Calculated properties

## Na3SbCo2O6 (C2/m)
GGA-PBEsol results
formation energy from the elements: -1.34 eV/atom

## AuSnAs (C2)
PBEsol+D3(BJ)+SOC results
remark: doubtful: it includes the strain energy of another functional's geometry
formation energy from the elements: -0.01 eV/atom

## monoclinic ordered PtS₀.₅Se₁.₅ (Pm, No. 6)
vdW-DF2 results
remark: doubtful: it includes the strain energy of another functional's geometry
formation energy from the elements: -0.21 eV/atom

## Ag2HgSnS4 (Pmn21)
DFT-LDA results
remark: doubtful: it includes the strain energy of another functional's geometry
formation energy from the elements: -0.35 eV/atom

## tetragonal AgCu₄Hf₄Pd₃ (I4mm, No. 107)
optB86b-vdW results
remark: doubtful: it includes the strain energy of another functional's geometry
formation energy from the elements: -0.43 eV/atom

## cubic F₆GaNb (Fm3̄m, No. 225)
PET-MAD-S 1.6 (machine-learned potential) results
formation energy from the elements: -2.90 eV/atom

## tetragonal AuC₂Co₂La₄Pd (I4/mmm, No. 139)
GGA-PBEsol results
formation energy from the elements: -0.42 eV/atom

## hexagonal barium disilicide (P6/mmm, No. 191)
OFR2 results
remark: doubtful: it includes the strain energy of another functional's geometry
formation energy from the elements: -0.40 eV/atom
experimental value: BaSi2 (Pnma): formation enthalpy -140 kJ/mol (powder, Knudsen effusion vapour pressures)

## NiSe2 (I41/amd)
r2SCAN meta-GGA results
formation energy from the elements: -0.31 eV/atom
experimental value: NiSe2 (Pa-3): formation enthalpy -108.9 kJ/mol (298 K, quoted from Gmelin's Handbook of Inorganic Chemistry)

## Nb2IrS6 (C2/m)
rMS-RPBEl results
remark: doubtful: it includes the strain energy of another functional's geometry
formation energy from the elements: -0.67 eV/atom

## IrPd2Sn4 (R-3m)
PET-OMat-S (machine-learned potential) results
formation energy from the elements: -0.36 eV/atom

## orthorhombic BCuSe₂ (Pna2₁, No. 33)
GGA-PBEsol results
formation energy from the elements: -0.13 eV/atom

## rhombohedral Al₆Cu₇ (R3̄m, No. 166)
HSE06 hybrid DFT results
remark: doubtful: it includes the strain energy of another functional's geometry
formation energy from the elements: -0.14 eV/atom

## wurtzite-derived zinc antimony nitride
PET-OMAD-S (machine-learned potential) results
formation energy from the elements: 0.06 eV/atom

## BaMnFeAs2 (I-4m2)
r2SCAN+rVV10 results
remark: doubtful: it includes the strain energy of another functional's geometry
formation energy from the elements: -0.69 eV/atom

## Co2PtNi3Al6 (P2/m)
r2SCAN meta-GGA results
formation energy from the elements: -0.69 eV/atom

## monoclinic Au₃Mg₂PdZn₁₀ (Cm, No. 8)
GGA-PBEsol results
formation energy from the elements: -0.23 eV/atom

## cubic Cu₂MgSc (Fm3̄m, No. 225)
r2SCAN meta-GGA results
formation energy from the elements: -0.21 eV/atom

## orthorhombic CrGaTaV₅ (Pmm2, No. 25)
HSE06 hybrid DFT results
formation energy from the elements: 0.05 eV/atom

## cubic Cr₁₂IrRh₃ (Fm3̄, No. 202)
GGA-PBEsol results
formation energy from the elements: 0.03 eV/atom

## NiAuSn2 (Pmmn)
HSE06 hybrid DFT results
remark: doubtful: it includes the strain energy of another functional's geometry
formation energy from the elements: -0.15 eV/atom

## orthorhombic Co₂IrRhZr₄ (Amm2, No. 38)
rVV10 results
remark: doubtful: it includes the strain energy of another functional's geometry
formation energy from the elements: -0.57 eV/atom

## tetragonal AsP₃Sb₄Sc₈ (I4/mmm, No. 139)
mBEEF results
remark: doubtful: it includes the strain energy of another functional's geometry
formation energy from the elements: -1.20 eV/atom

## monoclinic Pt₂SSe₅Sn (Cm, No. 8)
HSE06+D3(BJ) results
remark: doubtful: it includes the strain energy of another functional's geometry
formation energy from the elements: -0.46 eV/atom

## orthorhombic AsCs₂Mg₂P₅Zn₆ (Fmm2, No. 42)
r2SCAN meta-GGA results
formation energy from the elements: -0.51 eV/atom

## trigonal AlLa₂Pd₆ (P3̄m1, No. 164)
r2SCAN+SOC results
remark: doubtful: it includes the strain energy of another functional's geometry
formation energy from the elements: -0.89 eV/atom

## tetragonal Ag₄HfW₄Zr₃ (I4mm, No. 107)
HSE06 hybrid DFT results
remark: doubtful: it includes the strain energy of another functional's geometry
formation energy from the elements: 0.01 eV/atom

## Hf2VPt (P4/mmm)
BLYP results
remark: doubtful: it includes the strain energy of another functional's geometry
formation energy from the elements: -0.53 eV/atom

## orthorhombic Pt₄Si₄Zr₃ (Immm, No. 71)
GGA-PBEsol results
formation energy from the elements: -1.10 eV/atom

## cubic B₆Co₂₁Sn₂ (Fm3̄m, No. 225)
PET-OMat-S (machine-learned potential) results
formation energy from the elements: -0.18 eV/atom

## monoclinic AsPSbY₃ (C2/m, No. 12)
r2SCAN meta-GGA results
formation energy from the elements: -1.67 eV/atom

## orthorhombic As₂BaCaZn (Cmc2₁, No. 36)
TM results
remark: doubtful: it includes the strain energy of another functional's geometry
formation energy from the elements: -1.02 eV/atom